{"formula": "spinel CdCr2Se4", "sg": "Fd-3m", "xc": "HSEsol", "ε_∞": 8.95, "measured": "electronic permittivity 11 (spinel, 295 K)"}
{"formula": "SrGa2S4", "sg": "Fddd", "xc": "r²SCAN0", "ε_∞": 4.50}
{"formula": "rock-salt NaF", "case": "based on the r2SCAN crystal structure", "xc": "r²SCAN with independent particles and G0W0's gap", "ε_∞": 1.66, "measured": "electronic permittivity 1.74"}
{"formula": "Bi₁₂GeO₂₀", "sg": "I23", "case": "based on the r2SCAN crystal structure", "xc": "r²SCAN with independent particles and HSE06's gap", "ε_∞": 5.39}
{"formula": "rock-salt MgS", "sg": "Fm3̄m", "xc": "r2SCAN", "ε_∞": 4.81, "measured": "electronic permittivity 5.11 (rock-salt)"}
{"formula": "BaNd₂ZnO₅ (barium neodymium zinc oxide)", "sg": "I4/mcm", "xc": "PBE0", "ε_∞": 4.14}
{"formula": "TlCl", "sg": "Pm-3m", "case": "on the r2SCAN+rVV10 structure", "xc": "r2SCAN", "ε_∞": 5.11, "measured": "electronic permittivity 5.1 (square of refractive index)"}
{"formula": "MgO (magnesium oxide)", "xc": "HSE06+D3", "ε_∞": 2.95, "measured": "electronic permittivity 2.94 (rocksalt)"}
{"formula": "T′-Nd₂CuO₄", "xc": "PBE0", "ε_∞": 4.67}
{"formula": "rock-salt KBr", "xc": "LDA", "ε_∞": 2.76, "measured": "electronic permittivity 2.36 (NaCl structure, 290 K)"}
{"formula": "orthorhombic YFeO₃", "xc": "PBEsol+U", "remark": "on the crystal relaxed again in that", "ε_∞": 6.18}
{"formula": "scheelite-type PbWO4", "sg": "I41/a", "xc": "HSEsol", "ε_∞": 4.45, "measured": "electronic permittivity 4.3 (single crystal, in the basal plane, 293 K, infrared reflectivity oscillator fit)"}
{"formula": "perovskite SmScO₃", "xc": "revPBE", "ε_∞": 4.80}
{"formula": "CdGeP₂ chalcopyrite", "xc": "revPBE", "ε_∞": 12.9, "measured": "electronic permittivity 9.85 (chalcopyrite)"}
{"formula": "rock-salt PbTe", "case": "using the r2SCAN-rVV10 relaxed structure", "xc": "PBEsol", "remark": "on the structure from r²SCAN+rVV10", "ε_∞": 29.3, "measured": "electronic permittivity 34 (NaCl type, 4.2 K, from magnetoplasma fit, n-type, strip-line magnetoplasma spectroscopy)"}
{"formula": "GdAlO₃ perovskite", "sg": "Pnma", "xc": "PBE0", "ε_∞": 3.90}
{"formula": "Cu3CdTi4O12", "sg": "Im-3", "case": "on the r2SCAN+U structure", "xc": "HSE06", "remark": "on the structure from r²SCAN+U", "ε_∞": 6.00}
{"formula": "triclinic ZnMoO₄", "xc": "BLYP", "ε_∞": 3.53}
{"formula": "ceria (CeO₂)", "case": "based on the r2SCAN crystal structure", "xc": "HSE06", "remark": "on the structure from r²SCAN", "ε_∞": 5.73, "measured": "electronic permittivity 5.31 (fluorite)"}
{"formula": "Ca₄PrO(BO₃)₃", "sg": "Cm", "xc": "PBE+D3", "ε_∞": 3.23}
{"formula": "ErFeO3", "sg": "Pnma", "xc": "PBE+D3", "ε_∞": 12.7}
{"formula": "bromargyrite (AgBr)", "xc": "PBE", "ε_∞": 5.92, "measured": "electronic permittivity 4.6"}
{"formula": "hexagonal perovskite Ba₅Ta₄O₁₅", "xc": "HSE06+D3", "ε_∞": 4.23}
{"formula": "Ca₄GdO(BO₃)₃", "sg": "Cm", "xc": "PBE", "ε_∞": 3.23}